DFT results

Crystal	Symmetry	Case	Method	Remark	Computed energy gap [eV]	experiment
monoclinic CaInO2Cl	C2/m	-	HISS	-	5.17	-
rhombohedral SrCaRhGa(11-20) slab	R3m	6.4 Å thin film	HSE06	-	0.00	-
cubic MgGa5O8	F-43m	-	HSE06	-	0.00	-
rhombohedral LiCu3	R-3m	-	HSE06	-	0.00	-
tetragonal CaCo4In6	I-42m	-	PBEsol	-	0.00	-
BaIr2BAs	I4mm	(100) surface, 6.0 Å film	r2SCAN+SOC	-	0.00	-
monoclinic Ni2AlP(010) slab	P21/c	8.2 Å thin film	HSE06	-	0.00	-
trigonal CsRbZn2P2(11-20) slab	P-3m1	8.1 Å thin film	HSE06	-	1.98	-
cubic YLuCl6	Fm-3m	-	HSE06@PBE	-	5.66	-
tetragonal AgZn2TlS4	I-42m	-	PBE0	-	2.10	-
hexagonal ScPdGa(11-20) slab	P-6m2	8.7 Å thin film	r2SCAN+SOC	-	0.00	-
inverse Heusler Mn2FeGa(110) slab	F-43m	6.0 Å thin film	BEEF-vdW	doubtful	0.00	-
orthorhombic La2TaN3O(100) slab	Immm	4.0 Å thin film	r2SCAN	-	1.67	-
Sn2SiTe2SeS	Cm	-	HSE06	-	1.04	-
TlAuI6	C2/m	-	HSE06	-	2.04	-
Y5Sc3As8	R-3m	-	N12-SX	-	0.00	-
cubic AuSb(110) slab	Fm-3m	4.0 Å thin film	HSE12s	-	0.00	-
monoclinic Pt2PdTeSe5	Cm	-	HSE06+D3(BJ)	-	0.00	-
Hf2TaSi2	-	(100) film, ~14 Å thick, indexed on the ordered crystal's axes	HSE06	-	0.00	-
TaSSe	R3m	-	r2SCAN+D3(BJ)	-	0.00	TaSSe (phase not stated): band gap 0 eV (a metal, no gap)
orthorhombic MgAg2SiS4	Fmm2	-	B1WC	-	2.57	-
tetragonal Y5Zn(110) slab	P4/mmm	5.0 Å thin film	r2SCAN	-	0.00	-
tetragonal Rh5Pt2(100) slab	I4/mmm	6.7 Å thin film	HSE06	-	0.00	-
monoclinic Zr5S2(001) slab	C2/c	6.4 Å thin film	PBEsol	-	0.00	-
rhombohedral potassium lanthanum sulfide	R-3m	-	HSE12s	-	3.49	KLaS2 (R-3m): band gap 3.82 eV (doped, band edge in photoluminescence excitation)
tetragonal Ca4YIn5	P4/mmm	-	HSE06	-	0.00	-
CaMgGa2Al	-	(100) film, ~11 Å thick, outermost Al replaced by In	r2SCAN	-	0.00	-
tetragonal CaRuCoSi2(100) slab	I-4m2	6.0 Å thin film	HSE06	-	0.00	-
hexagonal ScAuIn(10-10) slab	P63/mmc	16.5 Å thin film	PBEsol	-	0.00	-
orthorhombic Ru3Ga2Al(010) slab	Cmmm	6.3 Å thin film	PBEsol	-	0.00	-
orthorhombic Y2Ni2Ga(010) slab	Immm	5.3 Å thin film	r2SCAN+rVV10	-	0.00	-
Hf2TiS5Se	Cm	sheet, 1 layer	r2SCAN+D3(BJ)	-	0.77	-